Computed values

ordered Si0.625Ge0.375 in P-43m, -2.25% strain along [110], no Poisson relaxation | Tersoff (force field) (remark: without LO-TO splitting) | ω_max(Γ): 518 cm⁻¹
PbZnTe2 in P3m1 | PET-MAD-S 1.6 (machine-learned potential) (remark: doubtful: it relaxed to a cell whose proportions differ from the given one's by over 8%; without LO-TO splitting) | ω_max(Γ): 189 cm⁻¹
S in P3221 | rev-vdW-DF2 (remark: without LO-TO splitting) | ω_max(Γ): 478 cm⁻¹ [experimental value: S (orthorhombic (rhombic), Fddd): highest zone-centre phonon 473 cm⁻¹ (polycrystal, 300 K, Raman-active Ag internal mode, Raman scattering)]
ordered PbS0.5Se0.5 in P2/m, under biaxial strain of -1% in the (010) plane | PBEsol (remark: without LO-TO splitting) | ω_max(Γ): 210 cm⁻¹
L21 MnFe2Al | PET-OMat-S (machine-learned potential) (remark: not the ground state; without LO-TO splitting) | ω_max(Γ): 369 cm⁻¹
TaTe2, isolated sheet | MACE-MPA-0 (machine-learned potential) (remark: without LO-TO splitting) | ω_max(Γ): 186 cm⁻¹
VSiC2 in P3m1 | PET-OMat-S (machine-learned potential) (remark: without LO-TO splitting) | ω_max(Γ): 794 cm⁻¹
ordered Ba0.5Sr0.5Hf0.5Ti0.5O3 in Pmmm | PBEsol (remark: without LO-TO splitting) | ω_max(Γ): 789 cm⁻¹
fluorite-type SrCl2 in Fm-3m, under biaxial strain of -1% in the (001) plane | PBEsol (remark: without LO-TO splitting) | ω_max(Γ): 188 cm⁻¹
rock-salt ScP | PBEsol (remark: without LO-TO splitting) | ω_max(Γ): 323 cm⁻¹
cubic SrTiO3 in Pm-3m, +4.5% biaxial strain in (001), no Poisson relaxation | PBE (remark: without LO-TO splitting) | ω_max(Γ): 462 cm⁻¹ [experimental value: unstrained SrTiO3 (cubic perovskite, Pm-3m): highest zone-centre phonon 546 cm⁻¹ (earlier experimental reports)]
Ag2CoAl in Fm-3m | MACE-MPA-0 (machine-learned potential) (remark: without LO-TO splitting) | ω_max(Γ): 238 cm⁻¹